matlockite-type SrFI: theory against experiment

Lattice constant c. Experiment gives 8.833 Å. Calculations give 8.751 Å with PBE+D3(BJ), 8.842 Å with DFT (PBEsol) and 9.973 Å with DFT (PBE).

Lattice constant a. In the lab it is 4.253 Å (PbFCl type). Calculations give 4.252 Å with r2SCAN meta-GGA, 4.254 Å with DFT (PBE), 4.243 Å with PBE+D3(BJ) and 4.211 Å with DFT (PBEsol).